compound  symmetry  case  method  computed band gap E_g [eV]  measured
SnI₂  P3m1, No. 156  +3.38% [0001]/[11̄00] shear strain  HSE  2.3  unstrained SnI2 (C2/m): band gap = 2.4 eV
AuInI₂  C2/m, No. 12  -0.5% [100] uniaxial strain  HSE  1.3  -
rock-salt SrO  Fm-3m  -  HSE  4.8  band gap = 5.8 eV
AlN  Fm3̄m, No. 225  +1% biaxial strain in (001), no Poisson relaxation  LC-ωPBE  11.4  unstrained AlN (adamantine, P63mc): band gap = 6.2 eV (300 K)
CaHgBr2  R-3m  -  GW (G0W0@HSE06)  5.5  -
In₂TlRbCl₄  P2/m, No. 10  +2.4% (010) biaxial strain  r²SCAN  2.4  -
Sc₄HgAs₄S  R3m, No. 160  -  HISS  2.6  -
CuAgCdSiS2Te2  C2  -  HISS  1.4  -
Cd₂GeSiAs₄  I4̄, No. 82  at 3 GPa  HSE  1.2  -
BaCaAu2Zn2  C2/m  -  HSE  0.0  -
Sb₂S₂Se  R3̄m, No. 166  at 2 GPa  PBEsol+D3(BJ)  0.3  Sb2S2Se (alloy, Pnma): band gap = 1.42 eV (film, optical transmission)
AlLaO₃  P6₃/mmc, No. 194  -  HSE  5.0  AlLaO3 (R-3c): band gap = 5.6 eV (single crystal, optical measurement)
MnPt  P4/mmm, No. 123  +0.8% [001] uniaxial strain  HSE  0.0  unstrained MnPt (P4/mmm): band gap = 0 eV (metallic, no gap)
Ta₂AlScO₈  P2/m, No. 10  -  HLE17  2.5  -
AlInB₂P₄  Pmm2, No. 25  at 2.5 GPa  AK13  1.1  -
Ga₂Bi₂SrO₇  R32, No. 155  in the unit cell of SrBi₂Al₂O₇  HSE  4.3  -